Computed values

VHfCN (R3m), -1% biaxial strain in the (0001) plane; WC; volume 10 Å³/atom
BiPS3, sheet; PBEsol; computed smallest direct gap 0.693 eV
CsCl-type iron rhodium, (001)-plane biaxial strain: -1.5%; r²SCAN; volume 13 Å³/atom [measured: unstrained FeRh (Pm-3m): volume 13.41 Å³/atom (diffraction)]
GeSb2S4 (R3m); PBE0 (remark: doubtful: the step to a band edge, which was taken from another method's bands, may not hold here); computed smallest direct gap 0.620 eV
hexagonal VReSe$_4$ (P-6m2), using the WReSe$_4$ cell parameters; PBE+D3(BJ); magnetic moment 0.2 μB/atom
MoTe$_4$Br, atomically thin sheet, uniaxially strained in-plane by +2%, normal to a shortest lattice vector; PBE; ionization potential 4.9 eV
W3CP2 (R32); PBEsol; elastic constant C33 553.8 GPa; elastic constant C44 198.2 GPa
cubic BaSrNiAsO$_6$ (F-43m), ε_[001] = +3%, uniaxial; PET-MAD-S 1.6 (machine-learned potential); energy relative to the unstrained cell 1.358 meV/atom; uniaxial stress, positive in tension 0.792 GPa
hexagonal ordered Ge$_{0.5}$Si$_{0.5}$O$_2$ (P6$_3$), ε_[0001] = +3%, uniaxial; PBE; computed band gap 4.3 eV
cubic MoCd$_3$ (Pm-3m); LDA (VWN); computed band gap 0.0 eV
cubic SrPb$_3$ (Pm-3m); PBEsol; bulk modulus 42 GPa
trigonal NbVN$_2$ (P3m1), ε_[1-100] = +1%, uniaxial; PBE; computed band gap 0.0 eV
α-lithium nitride, (0001)-plane biaxial strain: +1%; AM05 (remark: without LO-TO splitting); highest zone-center phonon 692 cm-1
CdS, sheet; PBEsol; electron affinity 4.5 eV
monoclinic Ti$_2$TaVC$_4$ (C2/m), (001)-plane biaxial strain: -4.5%; PBEsol; lattice constant a 9.634 Å; lattice constant b 2.907 Å; lattice constant c 5.402 Å; density 8.378 g/cm³; mean distance to the nearest neighbour 2.059 Å; shortest distance from Ti to its first shell of neighbours 2.057 Å
AlB7N6P2 (Cm), at 1.5 GPa; PBE+D3(BJ); lattice constant a 25.65 Å; lattice constant b 2.719 Å; lattice constant c 4.781 Å; density 2.490 g/cm³; mean distance to the nearest neighbour 1.532 Å; shortest distance from Al to its first shell of neighbours 1.704 Å
cubic Li$_5$SbO (F-43m); PBEsol (remark: without LO-TO splitting); highest zone-center phonon 821 cm-1
InBSb2 (P-4m2), +3% biaxial strain in the (100) plane; PBE+D4; density of states within about 0.2 eV of the Fermi level 0.251 states/eV per atom; mean Fermi velocity 5.606 10⁵ m/s; energy relative to the unstrained cell 13.70 meV/atom; mean in-plane stress, positive in tension 2.266 GPa
germanium-III; vdW-DF-cx (remark: doubtful); energy relative to the P63/mmc structure 91.51 meV/atom
hexagonal SrCuSb (P6$_3$/mmc), (0001)-plane biaxial strain: +1%; PET-MAD-S 1.6 (machine-learned potential); energy relative to the unstrained cell 2.008 meV/atom; mean in-plane stress, positive in tension 1.216 GPa
hexagonal ordered W$_{0.5}$Mo$_{0.5}$S$_2$ (P-6m2), (0001)-plane biaxial strain: +3%; MS2; computed smallest direct gap 1.216 eV [measured: unstrained W0.5Mo0.5S2 (alloy, P63/mmc): smallest direct gap 1.86 eV (300 K, A exciton transition energy, exciton binding not added)]
monoclinic Hf$_2$NbTi$_3$C$_6$ (C2/m), (001)-plane biaxial strain: -3.6%; r²SCAN; computed band gap 0.0 eV
hexagonal titanium monoantimonide (P6$_3$/mmc), starting from the wurtzite structure; SCAN; density of states within about 0.2 eV of the Fermi level 1.351 states/eV per atom; mean Fermi velocity 2.122 10⁵ m/s
Sr2N (R-3m), -0.5% uniaxial strain along [0001]; r²SCAN; computed band gap 0.0 eV